Calculated properties

WC-type zirconium monotelluride (+2.4% uniaxial strain along [0001]) was studied in WC, where its mean carrier speed at the Fermi energy equals 2.612 10⁵ m/s.
Mg4SiGe (P4/mmm) was studied in DFT (PBEsol), where its compression modulus equals 54 GPa.
Within PET-OMAD-S (machine-learned potential), La4P3Te (Pm-3m) is found to have a compression modulus of 79 GPa.
CsCl-type caesium iodide (Pm-3m) was studied in DFT (r2SCAN), where its atomic volume equals 49.1 A^3/atom. Experimentally, it has a volume of 47.62 Å³/atom (diffraction).
HfNbC2 (P-3m1) was studied in DFT (r2SCAN), where its min. optical phonon freq. at Γ (imag. as negative) equals 50.71 1/cm.
Within DFT (LDA), ZnGeN2 (R-3m) (-0.5% biaxial strain in the (0001) plane) is found to have a theoretical minimum direct band gap of 0.977 eV. In the lab, unstrained ZnGeN2 (Pna21) shows a band gap of 3.2 eV (powder, diffuse reflectance at room temperature).
Within PET-OMat-S (machine-learned potential), cubic boron monoarsenide (F-43m) (at 2.5 GPa) is found to have an atomic volume of 13.7 A^3/atom. Experiment gives BAs (F-43m) at ambient pressure a volume of 13.63 Å³/atom (diffraction).
SrGaSnH (P3m1) was studied in DFT (PBEsol) (remark: doubtful), where its CBM effective mass equals 0.19 mₑ.
CaRu2As2 (I4/mmm) was studied in DFT (PBEsol), where its atomic volume equals 17.7 A^3/atom.
hcp yttrium (P63/mmc) was studied in DFT (PBEsol), where its in-plane ρλ product equals 14.11 10⁻¹⁶ Ω m² and its ρλ product along [001] equals 6.182 10⁻¹⁶ Ω m².
Within PBEsol+D3, Cs2AgSbCl6 double perovskite (Fm-3m) is found to have a CBM effective mass of 0.34 mₑ.
LiF (Fm-3m) was studied in rSCAN, where its atomic volume equals 8.1 A^3/atom. Experiment gives LiF (Fm-3m) a volume of 8.17 Å³/atom (diffraction).
Within DFT (r2SCAN), cubic Laves phase ZrV2 (remark: without LO-TO splitting) is found to have a highest optical phonon frequency at Γ of 221 1/cm.
BN (F-43m) (-3% uniaxial strain along [110]) was studied in DFT (r2SCAN), where its strain energy equals 16.78 meV/atom and its uniaxial normal stress (compression negative) equals -30.64 GPa.
RuIrNiAl3 (P4mm) was studied in rSCAN, where its DOS near E_F (about ±0.2 eV) equals 0.255 states/eV per atom.
Within DFT (PBEsol), BaCu2Se2 (I4/mmm) (remark: without LO-TO splitting) is found to have a highest optical phonon frequency at Γ of 184 1/cm.
Within DFT (PBEsol), B1 magnesium selenide is found to have an atomic volume of 20.2 A^3/atom.
AlB2-type HfB2 (P6/mmm) (-1.6% uniaxial strain along [0001]) was studied in PET-OMAD-S (machine-learned potential), where its atomic volume equals 9.7 A^3/atom. Experiment gives unstrained HfB2 (P6/mmm) a volume of 9.90 Å³/atom (diffraction).
fcc elemental sodium was studied in EAM (force field), where its atomic volume equals 43.2 A^3/atom. In experiments on Na (Im-3m), the volume is 37.98 Å³/atom (78 K, diffraction).
Within PBE+D4, CdTe (cadmium(II) telluride) (+2.4% uniaxial strain along [110]) is found to have an atomic volume of 34.8 A^3/atom. Experiment gives unstrained CdTe (F-43m) a volume of 34.01 Å³/atom (diffraction).
Co2RhAl3 (P-3m1) was studied in DFT (PBEsol), where its D_calc equals 6.992 g/cm³, its average nearest-neighbour interatomic distance equals 2.458 Å, its unit-cell edge length a equals 4.066 Å, its unit cell dimension c equals 5.004 Å, its average distance from Co to its 8 nearest neighbors equals 2.487 Å and its average distance from Rh to its 8 nearest neighbors equals 2.509 Å.
Within DFT (PBEsol), KHgAs (P63/mmc) (remark: without LO-TO splitting) is found to have a highest optical phonon frequency at Γ of 159 1/cm.
Within DFT (PBEsol), ZrWC2 (P-6m2) is found to have a θ_D from elastic constants of 567.8 K.
Within DFT (PBEsol), rock-salt LaS (Fm-3m) (-1.6% biaxial strain in the (001) plane) is found to have a D_calc of 5.974 g/cm³, an average nearest-neighbour interatomic distance of 2.856 Å, a min. S–1NN distance of 2.856 Å, a first-shell S bond distance (max.) of 2.912 Å and an out-of-plane strain ε_⊥ for the (001) orientation of 0.328 %. In the lab, unstrained LaS (Fm-3m) shows a density of 5.61 g/cm³ (x-ray).